First-principles data

Calculations on Ag<sub>3</sub>FrRb<sub>2</sub>Sb<sub>2</sub> in #166 with PET-MAD-S 1.6 (machine-learned potential) yield a lowest optical phonon frequency at Γ (imaginary shown as negative) of 31.76 cm⁻¹.
With r2SCAN, we obtain for Rb2ZrCl2I4 in C2/m (+1% biaxial strain in the (001) plane) a lowest optical phonon frequency at Γ (imaginary shown as negative) of 10.21 cm⁻¹.
Calculations on CdPSb in #5 (uniaxial strain ε = +1.5% along [100]) with r2SCAN yield a cell volume per atom of 27 Å³/atom.
With optB88-vdW, we obtain for Bi<sub>2</sub>PS in #166 a lowest optical phonon frequency at Γ (imaginary shown as negative) of 56.81 cm⁻¹.
With HSE06, we obtain for Ge<sub>2</sub>SSe<sub>3</sub>Sn<sub>2</sub> in #160 a theoretical E<sub>g</sub>^dir of 0.492 eV and a m<sub>h</sub>* (harmonic average over directions) of 0.274 m_e.
With HSE06, we obtain for V2Al in Cmcm (+1% biaxial strain in the (010) plane) a theoretical band gap of 0.0 eV.
With HSE06+BSE, we obtain for KLiO in #216 (with the lattice vectors of LiAgO) an E<sub>b</sub>^exc of the direct-exciton ground state of 0.998 eV, a photon energy of the first optically allowed exciton resonance of 4.619 eV and an index of refraction at 589 nm (excitons included) of 1.908.
With HSEsol, we obtain for Nd2AuZnSi2 in P-6m2 a theoretical band gap of 0.0 eV.
Calculations on Ba3SrNb2O9 in P-3m1 with PBEsol (remark: without LO-TO splitting) yield an ω<sub>max</sub>(Γ) of 820 cm⁻¹.
Calculations on Ag<sub>2</sub>PdY<sub>3</sub> in #123 (1.5 GPa) with r2SCAN-L yield a cell volume per atom of 23 Å³/atom.
Calculations on Pd<sub>2</sub>Ta in #71 with HSE06 yield a cell volume per atom of 16 Å³/atom. Experimentally, Pd2Ta (Immm) has a volume of 15.36 Å³/atom (diffraction).
Calculations on akimotoite (MgO<sub>3</sub>Si) in #148 with r2SCAN+rVV10 yield a theoretical E<sub>g</sub>^dir of 7.293 eV. As measured, MgO3Si (enstatite, Pbca) has a band gap of 8.8 eV (300 K, normal-incidence specular reflectance).
Calculations on LuSbSr in #139 with HSE06 yield a mean density of states in a window of roughly ±0.2 eV centred on E<sub>F</sub> of 0.900 states/eV per atom, a shear modulus (VRH average) of 27.18 GPa, a Young's modulus E in the Hill approximation of 67.70 GPa, a c<sub>11</sub> of 78.84 GPa, a c<sub>12</sub> of 32.46 GPa and a c<sub>13</sub> of 20.43 GPa.
Calculations on MoNbW<sub>4</sub> in #12 (uniaxial strain ε = +1.5% along [010]) with MACE-MPA-0 (machine-learned potential) (remark: without LO-TO splitting) yield an ω<sub>max</sub>(Γ) of 257 cm⁻¹.
With PBEsol+U, we obtain for AgCuF6 in R-3 (+2.4% biaxial strain in the (11-20) plane) (remark: doubtful: a missing or small moment may come from starting with too little spin, or none) a magnetization M of 0.0 μB per atom.
With BEEF-vdW, we obtain for Au<sub>2</sub>BaCdZn in #22 a cell volume per atom of 26 Å³/atom.
With HSE06, we obtain for K2Li4BiSb in Pmm2 a lowest optical phonon frequency at Γ (imaginary shown as negative) of 64.65 cm⁻¹.
With PET-OMat-S (machine-learned potential), we obtain for MgS<sub>6</sub>Sr<sub>5</sub> in #12 (uniaxial [010] strain of +2.4%, laterally clamped) an elastic strain energy of 4.005 meV atom⁻¹ and a uniaxial stress (tension positive) of 1.997 GPa.
With SevenNet-0+D3(BJ) (machine-learned potential), we obtain for RhAlBr6 in C2 a shear modulus (VRH average) of 8.19 GPa, a Young's modulus E in the Hill approximation of 20.72 GPa and a Hill-averaged Poisson ratio of 0.266.
Calculations on CsLi<sub>2</sub>RbSe<sub>4</sub>Sn in #3 with PBEsol yield a cell volume per atom of 30 Å³/atom.
Calculations on Na<sub>2</sub>SSe<sub>3</sub>SnZr in #6 with PBEsol yield a shear modulus (VRH average) of 26.04 GPa, a Young's modulus E in the Hill approximation of 64.28 GPa, a frequency of the highest optical mode at Γ in the computed cell of 251.1 cm⁻¹, an energy of mixing ΔE<sub>mix</sub> (reference states: Na<sub>2</sub>SnZrSe<sub>4</sub> and Na<sub>2</sub>SnZrS<sub>4</sub>, both in space group P2/m) of 2.063 meV atom⁻¹, a Hill-averaged Poisson ratio of 0.234 and a speed of sound (longitudinal, polycrystalline) of 4.030 km s⁻¹.
With PET-OMat-S (machine-learned potential), we obtain for Ir<sub>2</sub>MoV in #123 a bulk modulus B<sub>0</sub> of 273 GPa.
Calculations on ScTe in #194 with PBEsol (remark: without LO-TO splitting) yield an ω<sub>max</sub>(Γ) of 232 cm⁻¹.
With optB86b-vdW, we obtain for Hf<sub>4</sub>InNb<sub>4</sub>Zn in #65 a mean density of states in a window of roughly ±0.2 eV centred on E<sub>F</sub> of 0.970 states/eV per atom.
Calculations on MoS<sub>3</sub>SeW in #156 (4 GPa) with r2SCAN+rVV10 yield a theoretical E<sub>g</sub>^dir of 1.262 eV.
Calculations on PtSe in #131 with SG4 yield a mean density of states in a window of roughly ±0.4 eV centred on E<sub>F</sub> of 0.286 states/eV per atom and a frequency of the highest optical mode at Γ in the computed cell of 286.3 cm⁻¹.
Calculations on Hf<sub>3</sub>S<sub>5</sub>Te<sub>3</sub>Zr in #156 with LDA yield a mean density of states in a window of roughly ±0.4 eV centred on E<sub>F</sub> of 0.283 states/eV per atom.
With MS0, we obtain for Sn6SiO8 in F-43m (at 5 GPa) a cell volume per atom of 17 Å³/atom. Experimentally, Sn6SiO8 (P63mc) at ambient pressure has a volume of 18.77 Å³/atom (diffraction).
With PBEsol, we obtain for Co<sub>3</sub>Fe<sub>2</sub>Pt in #99 (remark: doubtful: it relaxed to a cell whose proportions differ from the given one's by over 8%) a magnetization M of 1.8 μB per atom.
With optPBE-vdW, we obtain for Se<sub>5</sub>Sn<sub>3</sub>Te in #146 ((0001) in-plane biaxial strain of +1.5%) (remark: without LO-TO splitting) an ω<sub>max</sub>(Γ) of 214 cm⁻¹.
Calculations on SnGe in Cm with LDA yield a mean density of states in a window of roughly ±0.2 eV centred on E<sub>F</sub> of 0.139 states/eV per atom.
Calculations on InMn<sub>2</sub>Y in #160 with MACE-MPA-0 (machine-learned potential) yield a cell volume per atom of 20 Å³/atom.